## ZrSnO4 in P21/c
r2SCAN results
lowest optical phonon frequency at Γ (imaginary shown as negative): 97.47 cm^-1

## silicon carbide (SiC) in P3m1, +3% strain applied along the [11$\bar{2}$0] axis
PBEsol results
strain-induced change in total energy: 12.73 meV/atom
uniaxial normal stress (compression negative): 12.89 GPa

## Ba2CuAuO4 in P4/mmm, -3% biaxial strain in the (100) plane, other dimensions held
LDA results
electronic DOS in a window of about ±0.2 eV centered on the Fermi energy: 0.653 states/eV per atom
highest spin magnetic moment among all atomic sites: 0.000 μB

## CoFeGaV in F$\bar{4}$3m, ε$_{biax}$ = +0.8% in the (001) plane
PBEsol+SOC results
electronic DOS in a window of about ±0.2 eV centered on the Fermi energy: 0.811 states/eV per atom
highest spin magnetic moment among all atomic sites: 0.552 μB
largest absolute orbital contribution to an atom's magnetic moment: 0.010 μB

## Al$_2$B$_4$N$_5$Sb in R3
PBEsol results
c$_{13}$: 74.13 GPa
c$_{33}$: 239.7 GPa
c$_{44}$: 55.60 GPa
ν$_H$: 0.270
longitudinal sound speed in the polycrystalline material: 8.532 km/s
polycrystalline shear wave velocity: 4.786 km/s

## rhombohedral potassium niobate in R3m, ε$_{biax}$ = +2% in the (0001) plane
PBEsol results
remark: without LO-TO splitting
maximum zone-center phonon frequency (no LO-TO splitting): 558 cm^-1
expt.: unstrained KNbO3 (R3m): highest zone-centre phonon 600 cm⁻¹ (A1(TO) frequency)

## Au$_2$CsRbSe$_4$Te$_2$ in C2
LDA results
remark: doubtful: it includes the strain energy of another functional's geometry
mixing enthalpy with respect to C2/c CsAuTeSe$_2$ and C2/c RbAuTeSe$_2$: 2.648 meV/atom

## NbW2C2N in Amm2
PBEsol results
a: 2.834 Å
lattice parameter b: 8.747 Å
c: 5.052 Å
crystallographic density D$_x$: 13.22 g cm⁻³
average nearest-neighbor distance ⟨d$_{NN}$⟩: 2.191 Å